Formula	Space group	System	Method	Remark	Result	lab value
NaCuMnS2	P3m1	-	r²SCAN+rVV10	-	atomic volume 18 Å³/atom	-
PbB2O3F2	P31m	-	HSE06 hybrid DFT	-	calculated bandgap 6.8 eV	-
SrCu2O4	Ibam	-	DFT (PBEsol)	-	calculated min. direct gap 0.89 eV	-
CuInGeS4	I-4	-	HSE06 hybrid DFT	-	calculated min. direct gap 2.32 eV	-
NaCdSb	F-43m	-	r2SCAN meta-GGA	-	enthalpy of formation -0.4 eV atom⁻¹	-
NbO2(ClO2)	P2_1	-	r²SCAN+rVV10	-	ρ_calc 3.72 g/cc; energy relative to competing phases 223 meV/atom; cohesive energy 4.79 eV atom⁻¹	-
PbLa2SbTe2	P-4m2	-	r2SCAN meta-GGA	-	atomic volume 32 Å³/atom	-
Sr19Sn5Te24	Pm	-	r²SCAN+rVV10	-	enthalpy of formation -1.7 eV atom⁻¹	-
LuGaF6	R-3	gap: HSE06, wavelength: 589, thickness: 500	r²SCAN with independent particles and HSE06's gap, at long wavelengths	-	long-wavelength refractive index (IPA) 1.42; Δn(ω→0) in the IPA 0.001	-
Ca2(CN2)F2	P2/m	-	HSE06 hybrid DFT	-	atomic volume 15 Å³/atom	-
MgBr2	R-3m	-	HSE06 hybrid DFT	-	calculated bandgap 5.6 eV	MgBr2 (P-3m1): band gap = 8.2 eV
parapierrotite (TlSb5S8)	-	-	r²SCAN+rVV10	-	wavenumber of the softest optical phonon 23 cm^-1; maximum phonon frequency ω_max at Γ (with NAC) 355 cm^-1	-
Rb2PoO3	P-3	-	r2SCAN meta-GGA	-	magnetic moment per atom 0.0 μ_B/atom	-
NaLaCd2O4	C2/c	pH: 7	a Pourbaix diagram (r²SCAN, with tabulated energies of ions and oxides)	-	ΔG_pbx (pH 7, 1.23 V) 0.47 eV atom⁻¹; dissolved plus gaseous atom fraction on an O- and H-free basis (pH = 7, E = 1.23 V) 100 %; volume ratio of oxygen-containing solid products to the parent phase at pH 7 and 1.23 V 0.0	-
TlIBr2	R-3m	-	r2SCAN meta-GGA	-	electronic dielectric constant 5.49	-
CaIn3P3	P3m1	-	r2SCAN meta-GGA	-	enthalpy of formation -0.6 eV atom⁻¹	-
ZrTi2S6	P-31m	-	r²SCAN+rVV10	-	wavenumber of the softest optical phonon 74 cm^-1; maximum phonon frequency ω_max at Γ (with NAC) 381 cm^-1	-
CaZrPt	F-43m	-	r²SCAN, for the best-conducting or the mean polarisation	-	energy of the first plasmon for the polarisation of highest conductivity or averaged over polarisations 3.42 eV	-
CaN2	C2/c	-	r²SCAN+rVV10	-	enthalpy of formation -0.7 eV atom⁻¹	-
inverse perovskite Sc3InC	-	-	r2SCAN meta-GGA	only rough, in a semimetal	intermediate-to-maximum principal plasma frequency ratio 1	-
TlSe-type KInS2	I4/mcm	-	r2SCAN meta-GGA	-	magnetic moment per atom 0.0 μ_B/atom	-
rock-salt ThGe	-	-	r2SCAN meta-GGA	-	enthalpy of formation -0.9 eV atom⁻¹	-
BaMgSi	Pnma	-	r²SCAN+rVV10, averaged at 300 K	-	mean hole effective mass m_h* 0.36 m_0	-
Li2HgO2	I4/mmm	-	r2SCAN meta-GGA	-	electronic part of the relative permittivity at the r²SCAN level 4.57	-
TeIBr	P2_1/m	-	r2SCAN meta-GGA	-	ρ_calc 5.11 g/cc; energy relative to competing phases 69 meV/atom; cohesive energy 1.78 eV atom⁻¹	-
K2BeCrF6	I4/mmm	-	r²SCAN+U	-	atomic volume 12 Å³/atom	-
Y2PbC	P63/mmc	-	r²SCAN+rVV10	-	ρ_calc 7.26 g/cc; energy relative to competing phases 4 meV/atom; cohesive energy 5.55 eV atom⁻¹; total density of states (TDOS) at E_F 0.38 per eV per atom	-
CaAgSb	P6_3mc	-	a learned potential, Reuss's bound at 300 K, on a structure that the potential relaxed and DFT didn't	-	Reuss bulk modulus at 300 K from a machine-learning interatomic potential 51.6 GPa	-
Li3Cu2Be	C2/m	-	DFT (PBEsol)	-	logarithmic average phonon frequency ω_log 19.6 meV; London magnetic penetration depth of the defect-free crystal 42 nm; clean-limit coherence length 1680 nm; λ × mean-squared phonon energy 338 meV²	-
AgP8I	P-1	-	r²SCAN, averaged at 300 K	-	mean hole effective mass m_h* 0.57 m_0	-
P3NS3	R3	-	r²SCAN+rVV10	-	atomic volume 20 Å³/atom	-
K5NaO2Cl2	Amm2	-	r2SCAN meta-GGA	-	electronic dielectric constant 2.60	-